Simulation summary

Crystal & Symmetry & System & Functional & Remark & Result & measured \\
\hline
VNbS2Se2 & - & free-standing 2D crystal & PW91 & - & density of states within about 0.4 eV of the Fermi energy 0.585 states/eV per atom; spin polarization ratio near the Fermi energy 23.59 %; highest spin magnetic moment among all atomic sites 1.030 Bohr magnetons & - \\
Si2GeN4 & P21/m & (010) surface, 5.9 Å film & LDA & - & theoretical band gap E_g 1.64 eV & - \\
ellisite (Tl3AsS3) & R3m, no. 160 & - & r2SCAN & - & mean atomic volume 27.7 A^3/atom & volume = 26.41 Å³/atom (diffraction) \\
NiGe & Pmmn & (010) surface, 6.7 Å film & r2SCAN & doubtful: it includes the strain energy of another functional's geometry & specific surface energy 1.19 J m-2 & - \\
ZnMgO2 & P3m1, no. 156 & (11-20) slab, thickness t = 8.2 Å & rigid-ion Morse (force field) & - & specific surface energy 1.27 J m-2 & - \\
AlGaInAs3 & - & (010)-oriented film, approximately 10 Å in thickness, {100}-oriented with respect to the parent tetragonal axes & HSE06@PBE & - & theoretical E_g (direct) 1.553 eV & - \\
Hf2CN & Pmmn & - & PBE & - & mean atomic volume 12.1 A^3/atom & - \\
TiO2 & - & (110)-oriented film, thickness ≈ 8 Å, Se substituted for the outermost O & PBE & - & total magnetic moment per atom 0.14 μB/atom & - \\
NbZr3C4 & R-3m, no. 166 & neutral carbon vacancy (next to 3 Nb and 3 Zr), 32-atom supercell & PBEsol & - & density of states within about 0.4 eV of the Fermi energy 0.261 states/eV per atom & - \\
MnVP & P4/nmm, no. 129 & (100) slab, thickness t = 3.5 Å & PBE & - & workfunction 4.36 eV & - \\
Bi2O2Se & I4/mmm, no. 139 & (101) slab, thickness t = 7.5 Å & PBE & - & theoretical E_g (direct) 1.871 eV & - \\
SnZnCu2S4 & I-4, no. 82 & substitutional manganese on the copper site (site 2 of 2), 25% Mn doping, -0.8% biaxial strain in the (001) plane & PBEsol & - & net spin magnetization integrated over the cell 4.094 Bohr magnetons; highest spin magnetic moment among all atomic sites 3.724 Bohr magnetons & - \\